a-HfO2 covered by Ti3Ta was studied in r2SCAN with HSE06 band edges (remark: a learned potential made the glass; doubtful), where its p-type Schottky barrier equals 4.32 eV.
cubic ZnSe(110) with a hexagonal CuScO2(11-22) overlayer, fit 2 was studied in r2SCAN+rVV10, where its W_sep equals 0.887 J/m2, its shortest film–substrate distance equals 1.92 Å and its interface dipole potential equals -0.573 eV.
Within r2SCAN+rVV10 with HSE06 band edges, the trirutile Bi2MgO6(100)/rhombohedral Al2O3(01-12) heterointerface is found to have a CBO (Bi2MgO6 − Al2O3) of -6.10 eV.
Within r2SCAN+rVV10, trigonal CaCd2P2(0001) with a fcc Ag(111) overlayer is found to have a shortest film–substrate distance of 2.72 Å and an interface dipole potential of 0.678 eV.
the Fe(110)–single-layer MoSe2 interface was studied in r2SCAN+rVV10, where its work of adhesion W_adh for rigid separation equals 1.40 J/m2, its vertical distance between the monolayer and the surface equals 2.30 Å, its contact work function equals 4.91 eV and its change in vacuum level upon adsorption of the 2D material equals -0.365 eV.
Within r2SCAN with HSE06 band edges, Ge(110) contacted by Hf3Si2 is found to have an n-type Schottky barrier of 0.541 eV and a p-type Schottky barrier of 0.112 eV.
Within r2SCAN+rVV10 with HSE06 band edges, the cubic BAs(110)/orthorhombic Zn2SnO4(010) [spinel (110)] heterointerface is found to have a VBO (BAs − Zn2SnO4) of 2.18 eV and a CBO (BAs − Zn2SnO4) of 1.12 eV.
SeO2 (P42/mbc) was studied in r2SCAN+rVV10, where its average volume per atom equals 14.5 Å3/atom. Experimentally, it has a volume of 14.58 Å³/atom (139 K, diffraction).
Within r2SCAN+rVV10, P-3m1 Ho2O2Se(0001) on Fm-3m KBr(100) is found to have a W_sep of 0.340 J/m2, a shortest film–substrate distance of 2.87 Å and an interface dipole potential of 0.732 eV.
Within r2SCAN+rVV10, tetragonal Ti3Ge(101) with a body-centered tetragonal In(101) overlayer is found to have a W_sep of 2.45 J/m2, a shortest film–substrate distance of 2.72 Å and a contact potential difference of -0.0929 eV.
Within r2SCAN+rVV10, cubic ScB12(111) with a fcc Pt(111) overlayer, fit 2 is found to have a W_sep of 4.96 J/m2, a shortest film–substrate distance of 2.07 Å and a contact potential difference of 0.488 eV.
Within r2SCAN, GaInCuAgTe4 (I-4) is found to have an average volume per atom of 30.5 Å3/atom.
hexagonal PtSn(10-10) with a L12 Ni3Si(110) overlayer was studied in r2SCAN+rVV10, where its W_sep equals 3.09 J/m2, its shortest film–substrate distance equals 2.45 Å and its contact potential difference equals -0.0403 eV.
tetragonal AgInS2(101) with a hexagonal Si3N4(11-20) overlayer was studied in r2SCAN+rVV10, where its W_sep equals 1.53 J/m2, its shortest film–substrate distance equals 1.78 Å and its interface dipole potential equals 1.80 eV.
VRh2 (Cmcm) (partner: Cu(111), face: (0 0 1)) was studied in r2SCAN+rVV10, where its DFT (r2SCAN+rVV10) work of adhesion to the copper (111) surface equals 4.12 J/m2.
Within r2SCAN, NiSi2 (Fm-3m) is found to have a bulk modulus of 162 GPa.
Within r2SCAN+rVV10 with HSE06 band edges, the orthorhombic Sr2PdO3(001)/M'-GdTaO4(010) heterointerface (remark: 4f levels left out) is found to have a VBO (Sr2PdO3 − GdTaO4) of 3.95 eV and a CBO (Sr2PdO3 − GdTaO4) of 0.375 eV.
Within PBEsol, Sc3YO6 (Ia-3) is found to have a calculated density of 4.27 g/cm3 and a ΔE vs. competing phases of 31 meV per atom.
cubic LaAlO3(110) with a hexagonal Be(10-10) overlayer was studied in r2SCAN+rVV10, where its shortest film–substrate distance equals 1.60 Å and its interface dipole potential equals 1.24 eV.
Fe3Ni12Zn (P4/mmm) was studied in r2SCAN, where its calculated density equals 8.95 g/cm3, its ΔE vs. competing phases equals 0 meV per atom, its cohesive energy (E_coh) equals 4.59 eV per atom and its electronic DOS g(E_F) equals 0.48 per eV per atom.
Within r2SCAN+rVV10, chalcopyrite AgAlTe2(110) with a cubic NiAl(110) overlayer, fit 2 (remark: this method failed a lab check: work of separation) is found to have a W_sep of 1.19 J/m2.
Within HSE06 with spin–orbit coupling, the junction between Ga0.6875In0.3125As and In0.125Ga0.875As0.6875Sb0.3125, strained to GaAs (001) is found to have a CBO (In0.125Ga0.875As0.6875Sb0.3125 − Ga0.6875In0.3125As) of 0.253 eV, a VBO (Ga0.6875In0.3125As − In0.125Ga0.875As0.6875Sb0.3125) of -0.387 eV, a calculated energy gap of Ga0.6875In0.3125As of 0.878 eV and a calculated energy gap of In0.125Ga0.875As0.6875Sb0.3125 of 0.745 eV.
Within r2SCAN, GaCdCuS3 (C2221) is found to have a calculated density of 4.58 g/cm3, a ΔE vs. competing phases of 23 meV per atom and a cohesive energy (E_coh) of 3.50 eV per atom.
Within r2SCAN+rVV10, tetragonal SrO2(001) with an orthorhombic SiS2(010) overlayer is found to have a W_sep of 0.243 J/m2, a shortest film–substrate distance of 2.90 Å and an interface dipole potential of -0.0822 eV.